| formula | space group | case | theory | result | experiment |
|---|---|---|---|---|---|
| Sn2Au4Se3STe2 | P1, no. 1 | on the lattice of Ag4Sn2Se3STe2 | PBEsol+D3(BJ)+U | calculated smallest direct gap 0.830 eV | - |
| CaSb2S4 | R-3m, no. 166 | - | RS-DDH | calculated smallest direct gap 1.390 eV | - |
| monoclinic yttrium sesquioxide | C2/m, no. 12 | +2.25% shear strain between [100] and [010] | r²SCAN | calculated smallest direct gap 4.771 eV | unstrained Y2O3 (cubic, Ia-3): band gap = 5.6 eV |
| SiGe | Imm2, no. 44 | at 0.5 GPa | HSE06 | calculated smallest direct gap 0.875 eV | - |
| CaIn2S3O | Cm | - | DD-RSH-CAM | calculated smallest direct gap 3.107 eV | - |
| CdN6 | C2, no. 5 | at 15 GPa | rVV10 | calculated smallest direct gap 1.459 eV | - |
| ScFr3F6 | I4/m, no. 87 | on the lattice of Fr3LuF6 | HSE06 | calculated smallest direct gap 7.677 eV | - |
| Cu2SiS2Se | Imm2 | - | r²SCAN+D3(BJ) | calculated smallest direct gap 0.572 eV | - |
| Ge3Se4O2 | P1 | - | r²SCAN | calculated smallest direct gap 1.865 eV | - |
| RhAsSe | P213, no. 198 | +1.5% biaxial strain in the (111) plane, other dimensions held | r²SCAN | calculated smallest direct gap 1.467 eV | - |
| GaLiGe | F-43m, no. 216 | - | OFR2 | calculated smallest direct gap 0.365 eV | - |
| AlGa2P2Sb | I-4m2, no. 119 | at 1.5 GPa | AM05 | calculated smallest direct gap 0.534 eV | - |
| Cd3PFI2 | Pm, no. 6 | - | HSE06 | calculated smallest direct gap 1.574 eV; hole mass (harmonic mean over directions) 0.387 m_e | - |
| Cd2SnSiAs4 | I-4 | - | HSE06 | calculated smallest direct gap 0.875 eV; hole mass (harmonic mean over directions) 0.148 m_e | - |
| LaAuO2 | R-3m | - | HISS | calculated smallest direct gap 4.156 eV | - |
| BaPdO3 | P63mc | +2.4% uniaxial strain along [11-20] | r²SCAN | calculated smallest direct gap 2.093 eV | - |
| Sc6WO12 | R-3 | - | r²SCAN | calculated smallest direct gap 3.767 eV | - |
| silicon(IV) oxide | C2, no. 5 | -2.4% biaxial strain in the (010) plane | GW (G₀W₀@HSE06) | calculated smallest direct gap 9.347 eV | unstrained SiO2 (P42/mnm): optical gap = 8.75 eV (single crystal, 290 K, optical absorption threshold) |
| Pb3GeO4 | I4mm, no. 107 | - | DD-RSH-CAM | calculated smallest direct gap 3.159 eV | - |
| copper(I) tetrathiophosphate | P-43m, no. 215 | - | HSE06 | calculated smallest direct gap 1.503 eV; shear modulus (Hill average) 31.72 GPa; Young's modulus (Hill average) 83.61 GPa; elastic constant C11 104.9 GPa; elastic constant C12 62.37 GPa; elastic constant C44 41.45 GPa | - |
| Cd3HgZn2S6 | P3m1 | - | LDA | calculated smallest direct gap 0.726 eV | - |
| Hg3Cd2STe4 | Cm, no. 8 | -0.8% uniaxial strain along [010] | PBEsol0+SOC | calculated smallest direct gap 0.705 eV; energy relative to the unstrained cell 0.299 meV/atom; uniaxial stress, positive in tension -0.397 GPa | - |
| hexagonal cadmium monosulfide | - | +1.5% biaxial strain in the (11-20) plane | B3PW91 | calculated smallest direct gap 2.187 eV | unstrained CdS (P63mc): band gap = 2.42 eV |
| Bi2CaSrO6 | R3, no. 146 | -2.25% biaxial strain in the (10-10) plane, other dimensions held | HSE06 | calculated smallest direct gap 3.775 eV; energy relative to the unstrained cell 9.773 meV/atom; mean in-plane stress, positive in tension -4.850 GPa | - |